Calculated properties

Calculations on φ-AgIn2 (I4/mcm) with r²SCAN yield a phonon-limited basal-plane resistivity at 300 K of 12.79 uOhm cm, a ρc (phonon-limited, 300 K) of 14.31 uOhm cm, a λe-ph of 0.806 and an electronic mean free path at T = 300 K of 7.718 nm. Experimentally, unstrained YZn (β' (ordered beta-brass type), Pm-3m) has a resistivity of 30 μΩ cm (single crystal, 298 K, approximate value). With GGA-PBEsol, we obtain for B2 YZn (under uniaxial strain of +3% in the [001] direction) a phonon-limited basal-plane resistivity at 300 K of 73.38 uOhm cm, a ρc (phonon-limited, 300 K) of 50.90 uOhm cm, a λe-ph of 0.747, an electronic mean free path at T = 300 K of 2.038 nm and a wavenumber of the lowest-lying optical phonon at the Brillouin zone centre (negative if imaginary) of 144.7 1/cm. When CuZr (amorphous) is measured, the resistivity is 178 μΩ cm (metallic glass). With r²SCAN, we obtain for CuZr (P4/nmm) a phonon-limited basal-plane resistivity at 300 K of 17.34 uOhm cm, a ρc (phonon-limited, 300 K) of 24.47 uOhm cm, a λe-ph of 0.409 and an electronic mean free path at T = 300 K of 6.124 nm. With GGA-PBEsol, we obtain for MgAlSi (P4/nmm) (on the lattice of NaAlSi) (remark: doubtful) a phonon-limited basal-plane resistivity at 300 K of 16.77 uOhm cm, a λe-ph of 0.845 and an electronic mean free path at T = 300 K of 5.945 nm. Calculations on 3R-CaGe2 (R-3m) with GGA-PBEsol yield a phonon-limited basal-plane resistivity at 300 K of 55.29 uOhm cm, a ρc (phonon-limited, 300 K) of 29.50 uOhm cm, a λe-ph of 0.157 and an electronic mean free path at T = 300 K of 13.35 nm. Calculations on Hf2N3Ta (P-6m2) (constrained to the TaNb2N3 lattice) with r²SCAN yield a phonon-limited basal-plane resistivity at 300 K of 30.96 uOhm cm, a ρc (phonon-limited, 300 K) of 59.17 uOhm cm, a λe-ph of 0.686 and an electronic mean free path at T = 300 K of 3.268 nm. Measurements on unstrained IrO2 (rutile, P42/mnm) find a resistivity of 28 μΩ cm (single crystal, in the basal plane, 300 K, resistivity) and a resistivity of 49 μΩ cm (single crystal, along c, 300 K, resistivity). With GGA-PBEsol, we obtain for IrO2 (P42/mnm) (+2.4% biaxial strain in the (001) plane, other dimensions held) a phonon-limited basal-plane resistivity at 300 K of 8.473 uOhm cm, a ρc (phonon-limited, 300 K) of 13.86 uOhm cm, a λe-ph of 0.166 and an electronic mean free path at T = 300 K of 13.76 nm. When AlTi (phase not stated) is measured, the resistivity is 48.5 μΩ cm (fused sample). With GGA-PBEsol, we obtain for L10 AlTi ((1+1) SL) a phonon-limited basal-plane resistivity at 300 K of 16.64 uOhm cm and an electronic mean free path at T = 300 K of 5.135 nm.